Computed values

compound	space group	case	expt.	theory	remark	result
Co$_2$FeSi (cobalt iron silicide)	Fm-3m	rhodium dopant on a silicon site ($\mathrm{Rh_{Si}}$), 1 in every 8 substituted	-	hybrid DFT (HSE06)	doubtful: it includes the strain energy of another functional's geometry	substitution energy E$_{sub}$ 2.44 eV
intermetallic Mo$_3$Cr$_4$	I4/mmm	(110) slab, t$_{film}$ = 8.4 Å	-	HISS	doubtful: it includes the strain energy of another functional's geometry	specific surface energy 3.58 J/m2
CoZnO$_2$ (cobalt zinc oxide)	Pc	-	-	hybrid DFT (HSE06)	-	maximum local spin moment 2.626 Bohr magnetons
intermetallic LaY$_4$Al$_2$	R-3m	(10-11) slab, t$_{film}$ = 13.5 Å	-	hybrid DFT (HSE06)	doubtful: it includes the strain energy of another functional's geometry	specific surface energy 1.02 J/m2
ordered Cd$_{0.75}$Hg$_{0.25}$Se	Pm	neutral mercury vacancy defect ($\mathrm{Vac_{Hg}}$), calculated in a cell of 32 atoms	-	DFT (r2SCAN)	-	average displacement of first-nearest-neighbor atoms away from the defect site -0.182 angstrom; largest displacement magnitude among host-lattice atoms 0.201 angstrom
intermetallic CaZn	Pm-3m	(110) slab, t$_{film}$ = 5.1 Å	-	SevenNet-0 (machine-learned potential)	-	specific surface energy 0.44 J/m2
Ag2HgGeS3Se	Cm	-	-	PET-OMat-S (machine-learned potential)	without LO-TO splitting	maximum zone-center phonon frequency (no LO-TO splitting) 335 cm^-1
ordered In$_{1.5}$Ga$_{1.5}$Se$_4$	R-3m	-	-	optB88-vdW	-	near-Fermi-level density of states (DOS, window half-width ≈ 0.4 eV) 0.270 states/eV per atom
intermetallic TiAg$_2$	P6/mmm	-	-	DFT (r2SCAN)	-	near-Fermi-level density of states (DOS, window half-width ≈ 0.4 eV) 0.781 states/eV per atom
intermetallic Au$_2$Ag$_3$	-	film with its surfaces parallel to the (100) planes, ≈10 Å thick, Ag → Cd substitution at the outermost Ag sites	-	SG4	doubtful	near-Fermi-level density of states (DOS, window half-width ≈ 0.2 eV) 0.312 states/eV per atom
Sn5Ge3Si4	P3m1	Al substituting for Ge (next to 3 Ge and 1 Sn), 1 in 9	-	hybrid DFT (HSE06)	doubtful	substitution energy E$_{sub}$ -0.08 eV
ordered In$_{0.2}$Al$_{0.8}$N	I-4	(100) slab, t$_{film}$ = 3.5 Å	In0.2Al0.8N (alloy, P63mc): band gap 4.24 eV (film, along c, 300 K, spectroscopic ellipsometry)	DFT-LDA	-	calculated direct gap E$_g$,dir 0.474 eV
Ti2Nb2MoNi	P4mm	-	-	rVV10	-	near-Fermi-level density of states (DOS, window half-width ≈ 0.4 eV) 1.107 states/eV per atom
Mg$_4$Zn$_3$O$_7$ (magnesium zinc oxide)	R3	-	-	DFT (r2SCAN)	-	lattice constant a 7.917 angstrom; c 7.328 angstrom
MgVF$_6$ (magnesium vanadium fluoride)	R-3	neutral vanadium on the magnesium site, 32 atoms per supercell, pure elements as reference	-	DFT (PBEsol)	-	formation energy E$_f$ 1.71 eV
IrNi2Ge2Si	P4mm	-	-	PBEsol+DMFT	-	largest screened d-shell local moment in the paramagnetic phase 0.048 Bohr magnetons; max. d-shell μ$_{inst}$ 0.986 Bohr magnetons; mass enhancement m*/m 1.109